Computed values

Within GGA-PBEsol, Mg₂NiCd₂Zn [F222] (under uniaxial strain of +2% in the [100] direction, other dimensions fixed) is found to have a density of electronic states g(E) within roughly 0.4 eV on either side of the Fermi level of 0.310 states/eV per atom, a strain energy of 1.573 meV/atom and a uniaxial tensile stress (negative in compression) of 1.883 GPa.
HfSnSe4 [Pmn21] (at 20 GPa) was studied in GGA-PBE, where its density of electronic states g(E) within roughly 0.4 eV on either side of the Fermi level equals 0.206 states/eV per atom.
CoFe2O4 [Fd-3m] (+1.5% biaxial strain in the (001) plane) was studied in GGA-PBE, where its density of electronic states g(E) within roughly 0.4 eV on either side of the Fermi level equals 0.718 states/eV per atom, its near-EF spin polarization equals -93.66 % and its maximum spin magnetic moment on a single atom equals 2.197 μB.
Within r²SCAN, Pt₅Ni₃Ge₂Si₆ [Pm] (uniaxial strain ε = +2.25% along [100]) is found to have a density of electronic states g(E) within roughly 0.4 eV on either side of the Fermi level of 0.290 states/eV per atom.
alpha-MnTe (spin-polarized, FM) was studied in r²SCAN, where its density of electronic states g(E) within roughly 0.4 eV on either side of the Fermi level equals 0.485 states/eV per atom, its near-EF spin polarization equals 16.47 % and its maximum spin magnetic moment on a single atom equals 4.064 μB. In experiments on MnTe (hexagonal NiAs type, P63/mmc), the ordered moment is 4.8 μB (for Mn, neutron diffraction).
Within PBE+D3(BJ), TaPtSe4 [C2/c] (-0.75% uniaxial strain along [010]) (remark: doubtful) is found to have a density of electronic states g(E) within roughly 0.4 eV on either side of the Fermi level of 0.503 states/eV per atom.
Within GGA-PBE, In₁₀GaGe [C2] is found to have a density of electronic states g(E) within roughly 0.4 eV on either side of the Fermi level of 0.464 states/eV per atom.
Ag₃Cu₃Sn₂ [Pm] was studied in WC, where its density of electronic states g(E) within roughly 0.4 eV on either side of the Fermi level equals 0.264 states/eV per atom.
TiVO₄ [P4̄2₁m] ((100) in-plane biaxial strain of +3%) was studied in GGA-PBEsol, where its density of electronic states g(E) within roughly 0.4 eV on either side of the Fermi level equals 0.398 states/eV per atom, its near-EF spin polarization equals 89.28 %, its maximum spin magnetic moment on a single atom equals 0.955 μB and its average in-plane stress (tensile positive) equals 8.974 GPa.
CdMnPI [Cm] ((001) in-plane biaxial strain of -2%) was studied in DFT-LDA, where its density of electronic states g(E) within roughly 0.4 eV on either side of the Fermi level equals 0.417 states/eV per atom, its maximum spin magnetic moment on a single atom equals 3.420 μB, its strain energy equals 2.563 meV/atom and its average in-plane stress (tensile positive) equals -0.984 GPa.
Sn₂Ge₃Si₃ [Cm] (uniaxial strain ε = -1.2% along [100]) was studied in DFT-LDA, where its density of electronic states g(E) within roughly 0.4 eV on either side of the Fermi level equals 0.058 states/eV per atom.
Pt₆CoNiSi₈ [Cm] ((001) in-plane biaxial strain of +3%) was studied in GGA-PBE, where its density of electronic states g(E) within roughly 0.4 eV on either side of the Fermi level equals 0.317 states/eV per atom, its strain energy equals 22.45 meV/atom and its average in-plane stress (tensile positive) equals 7.804 GPa.